Computed values

With DFT-LDA, we obtain for AlSb (F-43m) (remark: without LO-TO splitting) a top zone-centre optical mode of 316 1/cm. Measurements on it find a highest zone-centre phonon of 319 cm⁻¹ (infrared reststrahlen reflectivity).

With rigid-ion Morse (force field), we obtain for BaAl2ZrO6 (R32) (under 2 GPa) (remark: without LO-TO splitting) a top zone-centre optical mode of 879 1/cm.

With SevenNet-l3i5 (machine-learned potential), we obtain for Cd2PbSSe2 (I-4m2) (remark: without LO-TO splitting) a top zone-centre optical mode of 226 1/cm.

With GGA-PBEsol, we obtain for cubic antiperovskite lithium oxychloride (remark: without LO-TO splitting) a top zone-centre optical mode of 567 1/cm.

With PET-OMAD-S (machine-learned potential), we obtain for InGaAlP3 (P3m1) (remark: without LO-TO splitting) a top zone-centre optical mode of 426 1/cm.

With EAM (force field), we obtain for Pd3Ta (I4/mmm) (with the lattice vectors of Pd3Cu) (remark: without LO-TO splitting) a top zone-centre optical mode of 255 1/cm.

With GGA-PBEsol, we obtain for K2GeF6 (potassium hexafluorogermanate) (P-3m1) (+1% uniaxial strain parallel to [0001]) (remark: without LO-TO splitting) a top zone-centre optical mode of 581 1/cm. Experimentally, unstrained K2GeF6 (P-3m1) has a highest zone-centre phonon of 630 cm⁻¹ (powder, Raman).

Calculations on hcp copper (P6_3/mmc) ((11-20)-plane biaxial strain: +2.4%, cell clamped out of plane) with GGA-PBE (remark: without LO-TO splitting) yield a top zone-centre optical mode of 239 1/cm.

With GGA-PBEsol, we obtain for LiI (Fm-3m) (remark: without LO-TO splitting) a top zone-centre optical mode of 161 1/cm. When LiI (Fm-3m) is measured, the highest zone-centre phonon is 144 cm⁻¹ (film, far-infrared transmission).

Calculations on rock-salt InAs (Fm-3m) (+1.6% biaxial strain in the (111) plane, other dimensions held) with SevenNet-l3i5 (machine-learned potential) (remark: without LO-TO splitting) yield a top zone-centre optical mode of 30 1/cm. In the lab, unstrained InAs (F-43m) shows a highest zone-centre phonon of 214.8 cm⁻¹.

With GGA-PBE, we obtain for B2 TaRu (Pm-3m) (remark: without LO-TO splitting) a top zone-centre optical mode of 136 1/cm.

Calculations on cubic cesium tin bromide with PBE+D3(BJ) (remark: without LO-TO splitting) yield a top zone-centre optical mode of 52 1/cm.

With GGA-PBEsol, we obtain for LiCaN (Pnma) (+2% biaxial strain in the (001) plane, other dimensions held) (remark: without LO-TO splitting) a top zone-centre optical mode of 596 1/cm.

Calculations on Ge7C (C2/m) with GFN1-xTB (tight binding) (remark: without LO-TO splitting) yield a top zone-centre optical mode of 391 1/cm.

Calculations on BiSbS3 (R3m) with PBE+D3(BJ) (remark: without LO-TO splitting) yield a top zone-centre optical mode of 274 1/cm.

Calculations on HfTaC2 (P4/mmm) (at 15 GPa) with GGA-PBE (remark: without LO-TO splitting) yield a top zone-centre optical mode of 669 1/cm.

With SevenNet-l3i5 (machine-learned potential), we obtain for YTaS4 (C2/c) (remark: without LO-TO splitting) a top zone-centre optical mode of 413 1/cm.

With DFT-LDA, we obtain for fluorite-type cobalt disilicide (Fm-3m) ((110)-plane biaxial strain: +0.8%) (remark: without LO-TO splitting) a top zone-centre optical mode of 346 1/cm.

Calculations on Mn6RuPtN2 (P4/mmm) with MACE-MPA-0 (machine-learned potential) (remark: without LO-TO splitting) yield a top zone-centre optical mode of 579 1/cm.

With MACE-MPA-0 (machine-learned potential), we obtain for MgZn2Se3 (P3m1) (remark: without LO-TO splitting) a top zone-centre optical mode of 300 1/cm.

With PET-MAD-S 1.6 (machine-learned potential), we obtain for ZrZn3 (Fm-3m) (remark: without LO-TO splitting) a top zone-centre optical mode of 205 1/cm.

With GGA-PBEsol, we obtain for GdYN2 (P-6m2) (under 5 GPa) (remark: without LO-TO splitting) a top zone-centre optical mode of 446 1/cm.

Calculations on LaFeAl2O6 (I-42m) with PET-OMat-S (machine-learned potential) (remark: not the ground state; without LO-TO splitting) yield a top zone-centre optical mode of 745 1/cm.

Calculations on Ga2PAs (P3m1) (on the lattice of In2PAs) with GFN1-xTB (tight binding) (remark: without LO-TO splitting) yield a top zone-centre optical mode of 257 1/cm.